Computed values

When Ca4Au4Sb3As [Imm2] is calculated with DFT-r2SCAN, the formation energy is -0.9 eV/atom.
We ran DFT-PBEsol on rhombohedral Sc2GeS [R-3m] and found that its formation energy is -1.4 eV/atom.
We ran PET-MAD-S 1.6 (machine-learned potential) on hexagonal Ti2PtPdGa2 [P-6m2] and found that its formation energy is -0.8 eV/atom.
We ran SCAN+rVV10 on tetragonal CsNaCdS2 [I-4m2] and found that its formation energy is -1.2 eV/atom.
We ran TM on tetragonal ZrGaTl2 [I4/mmm] and found that its formation energy is -0.1 eV/atom.
When tetragonal SrAg2GaGe [I4mm] is calculated with MACE-MPA-0 (machine-learned potential), the formation energy is -0.3 eV/atom.
When monoclinic Ta2CuPdAl2 [C2/m] is calculated with r2SCAN+rVV10, the formation energy is -0.4 eV/atom.
When ScZn2SbSO5 [P1] is calculated with DFT-r2SCAN, the formation energy is -1.9 eV/atom.
When tetragonal Ba3InO5 [I4/mcm] is calculated with MACE-MPA-0 (machine-learned potential), the formation energy is -2.2 eV/atom.
We ran DFT-r2SCAN on orthorhombic KNbO3 [Amm2] and found that its formation energy is -2.8 eV/atom. Experimentally, KNbO3 (Amm2) has a formation enthalpy of -1336 kJ/mol (orthorhombic perovskite, powder, 298 K, oxide melt solution calorimetry with thermochemical cycle).
We ran MS-B86bl on orthorhombic MoWN [Pmmn] and found that its formation energy is -0.1 eV/atom.
We ran PET-OMAD-S (machine-learned potential) on rhombohedral Pb3ZnSe2Te2 [R-3m] and found that its formation energy is -0.4 eV/atom.
When orthorhombic MnCoPtNi [Pmmm] is calculated with DFT-HSE06, the formation energy is -0.5 eV/atom.
When orthorhombic Hf2Zn3Ga [Pmm2] is calculated with optB88-vdW (remark: doubtful: it includes the strain energy of another functional's geometry), the formation energy is -0.3 eV/atom.
When tetragonal Hg4SSe2Te [P-4m2] is calculated with WC (remark: doubtful: it includes the strain energy of another functional's geometry), the formation energy is -0.2 eV/atom.
When monoclinic AuZnGaSe3 [Cm] is calculated with DFT-PBEsol, the formation energy is -0.4 eV/atom.